{"compound": "PdAuIn2", "space_group": "Fm-3m", "method": "PET-OMat-S (machine-learned potential)", "bulk modulus B0 [GPa]": 102}
{"compound": "Cs2CdCl2Br2", "space_group": "I4/mmm", "method": "PET-OMat-S+D3(BJ) (machine-learned potential)", "bulk modulus B0 [GPa]": 18}
{"compound": "Au2CaBaAsP", "space_group": "C2/m, No. 12", "method": "DFT-PBEsol", "bulk modulus B0 [GPa]": 68}
{"compound": "pyrite-type tin(IV) oxide", "method": "PET-OMAD-S (machine-learned potential)", "bulk modulus B0 [GPa]": 203, "measured": "bulk modulus 246 GPa (powder, multi-anvil X-ray diffraction)"}
{"compound": "TaTiSi2", "space_group": "Pmn21", "method": "PET-MAD-S 1.6 (machine-learned potential)", "bulk modulus B0 [GPa]": 168}
{"compound": "HgBe3S3Se", "space_group": "R3m, No. 160", "method": "PET-MAD-S 1.6+D3(BJ) (machine-learned potential)", "bulk modulus B0 [GPa]": 80}
{"compound": "Al3VNb2", "space_group": "C2/m, No. 12", "method": "PET-OMat-S (machine-learned potential)", "bulk modulus B0 [GPa]": 145}
{"compound": "GaAlZn2Ag2S6", "space_group": "P1, No. 1", "method": "DFT-PBEsol", "bulk modulus B0 [GPa]": 74}
{"compound": "TiCu3In2", "space_group": "P4/mmm", "method": "MACE-MPA-0 (machine-learned potential)", "bulk modulus B0 [GPa]": 82}
{"compound": "CuIrNb2", "space_group": "P4/mmm, No. 123", "method": "SevenNet-0 (machine-learned potential)", "remark": "doubtful: it relaxed to a cell whose proportions differ from the given one's by over 8%", "bulk modulus B0 [GPa]": 124}
{"compound": "ZnBeTe2", "space_group": "Pmn21, No. 31", "method": "DFT-PBEsol", "bulk modulus B0 [GPa]": 55}
{"compound": "Ca2Sr2RbCs3As4", "space_group": "Fmm2, No. 42", "method": "SevenNet-l3i5 (machine-learned potential)", "bulk modulus B0 [GPa]": 15}